{"compound": "silver subfluoride (Ag₂F)", "space_group": "No. 164", "method": "LDA (VWN)", "D(E) averaged from about 0.2 eV below to about 0.2 eV above E_F [states/eV per atom]": 0.125}
{"compound": "HfMoCo2Si2", "space_group": "Pmn21", "method": "MACE-MPA-0 (machine-learned potential)", "bulk elastic modulus [GPa]": 220}
{"compound": "hexagonal Li₂Pt", "space_group": "No. 191", "expt.": "volume = 13.46 Å³/atom (diffraction)", "method": "PBEsol", "V/N [Å^3/atom]": 13.1}
{"compound": "Ba3TaZr2O9", "space_group": "P4/mmm", "method": "PBE", "D_calc [g/cc]": 6.863, "nearest-neighbor distance averaged over all atoms [Å]": 2.257, "lattice parameter along the a axis [Å]": 4.197, "c [Å]": 12.63, "avg. NN distance at the Zr site (6 neighbors) [Å]": 2.114}
{"compound": "monoclinic Mo₄SSe₇", "space_group": "No. 8", "system": "P = 3 GPa", "method": "PBE+D3(BJ)", "calculated lowest direct band-gap energy E_dir [eV]": 1.090}
{"compound": "hexagonal Gd₂Ir₁₂Sb₇", "space_group": "No. 174", "method": "PBE+U", "E_f [eV per atom]": -0.14}
{"compound": "AuTa", "space_group": "P4/mmm", "method": "LDA", "D(E) averaged from about 0.2 eV below to about 0.2 eV above E_F [states/eV per atom]": 0.673, "avg. Fermi velocity v_F [10⁵ m/s]": 6.205}
{"compound": "cubic Nb (niobium)", "space_group": "No. 229", "expt.": "C44 = 28.7 GPa (single crystal, 300 K)", "method": "PBEsol", "C44 [GPa]": 18.27}
{"compound": "orthorhombic Y₂GaSn₂Sb", "space_group": "No. 38", "method": "PET-OMAD-S (machine-learned potential)", "G_Hill [GPa]": 23.54, "polycrystalline Young's modulus (Hill) [GPa]": 62.95, "isotropic Poisson ratio (VRH)": 0.337, "polycrystalline longitudinal sound velocity [km s⁻¹]": 3.748, "isotropic aggregate V_S [km s⁻¹]": 1.859, "Debye temperature from elastic constants [K]": 213.4}
{"compound": "orthorhombic Ca₃CdO₄", "space_group": "No. 65", "system": "-0.5% strain applied along the [100] axis", "method": "PBEsol", "static k value": 15.7}
{"compound": "SnSSe", "system": "sheet", "method": "LDA", "E_f [eV per atom]": -0.37}
{"compound": "trigonal Zn₄S₃Se", "space_group": "No. 156", "system": "-2% strain applied along the [112̄0] axis", "method": "HSE06@PBE", "calculated lowest direct band-gap energy E_dir [eV]": 2.624}